hexagonal IrCu11 (space group P-62m, #189), +3% biaxial strain parallel to (11-20) / vdW-DF3-opt1 / electronic density of states near the Fermi level (within about 0.4 eV): 0.441 states/eV per atom
rhombohedral Ba4BiO6 (space group R-3c, #167), -1.2% biaxial strain parallel to (10-10) / optPBE-vdW / electronic density of states near the Fermi level (within about 0.4 eV): 0.236 states/eV per atom
NbSn3S3Se5 (space group Pm) / DFT (LDA) / electronic density of states near the Fermi level (within about 0.4 eV): 0.228 states/eV per atom
tetragonal LiScPdGe (space group P4/nmm, #129) / mBEEF (remark: doubtful) / electronic density of states near the Fermi level (within about 0.4 eV): 0.409 states/eV per atom
orthorhombic Hf3Ir5 (space group Pbam, #55) / DFT-r2SCAN (remark: doubtful: the average over energy may be far from the value at the Fermi level itself, and can even change the other way) / electronic density of states near the Fermi level (within about 0.4 eV): 0.384 states/eV per atom
Sn2Si4C3Ge3 (space group Pmm2), +2% biaxial strain in the (010) plane / DFT-PBEsol / electronic density of states near the Fermi level (within about 0.4 eV): 0.059 states/eV per atom / strain energy E_s: 7.726 meV per atom / direction-averaged in-plane stress σ_ip (positive for tension): 3.572 GPa
triclinic Si4CSn2Ge (space group P1, #1), 67% unlike-species pairs, Cm ordering / HISS / electronic density of states near the Fermi level (within about 0.4 eV): 0.125 states/eV per atom
tetragonal Ca2FeO3Cl (space group P4/nmm, #129), (001) plane strained biaxially by +2%, remaining dimensions unchanged / DFT-PBEsol / electronic density of states near the Fermi level (within about 0.4 eV): 0.384 states/eV per atom / DOS spin polarization near E_F: -69.29 % / maximum spin magnetic moment on a single atom: 3.433 μB / strain energy E_s: 7.533 meV per atom / direction-averaged in-plane stress σ_ip (positive for tension): 4.678 GPa; vs observed: Ca2FeO3Cl (P4/nmm): ordered moment 3.89 μB (for Fe, at 4 K, by neutron diffraction, on a powder)
rhombohedral SnSi7C3Ge5 (space group R3m, #160) / HISS / electronic density of states near the Fermi level (within about 0.4 eV): 0.027 states/eV per atom
hexagonal HfMo6P4 (space group P-6m2, #187) / DFT-PBEsol / electronic density of states near the Fermi level (within about 0.4 eV): 0.664 states/eV per atom
tetragonal V5W3Pd4 (space group I4mm, #107), 33% unlike-species pairs, I4mm ordering / DFT-PBEsol / electronic density of states near the Fermi level (within about 0.4 eV): 0.820 states/eV per atom / total energy with respect to the I4mm configuration with 50% unlike-atom pairs: -27.45 meV per atom
hexagonal VW2AlC2 (space group P6_3/mmc, #194) / LAK / electronic density of states near the Fermi level (within about 0.4 eV): 0.637 states/eV per atom
OsGaO4 (space group P21/c), +1% biaxial strain in the (100) plane, other dimensions held / vdW-DF-cx / electronic density of states near the Fermi level (within about 0.4 eV): 0.559 states/eV per atom
tetragonal Sc6TiV3Ag2 (space group I4mm, #107) / DFT-PBEsol (remark: not the ground state; doubtful) / electronic density of states near the Fermi level (within about 0.4 eV): 1.165 states/eV per atom / DOS spin polarization near E_F: -11.40 % / maximum spin magnetic moment on a single atom: 2.337 μB
rhombohedral InCuS (space group R-3m, #166) / DFT-r2SCAN (remark: doubtful: the average over energy may be far from the value at the Fermi level itself, and can even change the other way) / electronic density of states near the Fermi level (within about 0.4 eV): 0.244 states/eV per atom
Ta4V6GeSi (space group P-3m1) / DFT (LDA) / electronic density of states near the Fermi level (within about 0.4 eV): 1.076 states/eV per atom
RhAuCd2In2 (space group P4/mmm) / r2SCAN+SOC / electronic density of states near the Fermi level (within about 0.4 eV): 0.441 states/eV per atom
tetragonal Ba4Rh2AgAuN2 (space group P4/mmm, #123), 0% unlike-species pairs, P4/mmm ordering / optB88-vdW / electronic density of states near the Fermi level (within about 0.4 eV): 0.423 states/eV per atom
trigonal Ba2SrFe3O9 (space group P-3m1, #164) / DFT-r2SCAN (remark: doubtful: the cell's symmetry or starting geometry may have kept it from a lower structure) / electronic density of states near the Fermi level (within about 0.4 eV): 0.158 states/eV per atom
monoclinic BaV3O8 (space group C2/m, #12), +1% biaxial strain parallel to (001) / DFT-PBEsol (remark: doubtful: the average over energy may be far from the value at the Fermi level itself, and can even change the other way) / electronic density of states near the Fermi level (within about 0.4 eV): 0.306 states/eV per atom
TaMo3Se3Te5 (space group P3m1) / rev-vdW-DF2 / electronic density of states near the Fermi level (within about 0.4 eV): 0.298 states/eV per atom
orthorhombic VGa2 (space group Fddd, #70) / rMS-RPBEl / electronic density of states near the Fermi level (within about 0.4 eV): 0.698 states/eV per atom
CoNi2Cu3Al6 (space group Pm) / DFT (LDA) / electronic density of states near the Fermi level (within about 0.4 eV): 0.318 states/eV per atom / maximum spin magnetic moment on a single atom: 0.000 μB
Mg3PdAu5Zn3 (space group Imm2), +1.5% uniaxial strain along [100] / HSEsol / electronic density of states near the Fermi level (within about 0.4 eV): 0.226 states/eV per atom
Co7AuIn4 (space group P-6m2) / DFT-PBEsol / electronic density of states near the Fermi level (within about 0.4 eV): 1.374 states/eV per atom / DOS spin polarization near E_F: -68.28 % / maximum spin magnetic moment on a single atom: 1.594 μB
hexagonal W3InO9 (space group P6mm, #183) / DFT-PBEsol / electronic density of states near the Fermi level (within about 0.4 eV): 0.184 states/eV per atom
cubic Ag9NTe3 (space group Pm-3m, #221) / AM05 / electronic density of states near the Fermi level (within about 0.4 eV): 0.262 states/eV per atom
monoclinic Y6Si2PTe3 (space group C2/m, #12), +3% biaxial strain parallel to (001) / SOGGA / electronic density of states near the Fermi level (within about 0.4 eV): 0.265 states/eV per atom
trigonal Hf4Se7Te (space group P3m1, #156) / HSEsol / electronic density of states near the Fermi level (within about 0.4 eV): 0.121 states/eV per atom
orthorhombic YPtSiGe (space group Cmcm, #63) / AM05 / electronic density of states near the Fermi level (within about 0.4 eV): 0.303 states/eV per atom
CuPTe3 (space group P42/mnm), -2.25% biaxial strain in the (001) plane / DFT-PBEsol / electronic density of states near the Fermi level (within about 0.4 eV): 0.449 states/eV per atom
PdPt3Si4 (space group Cm) / HISS / electronic density of states near the Fermi level (within about 0.4 eV): 0.193 states/eV per atom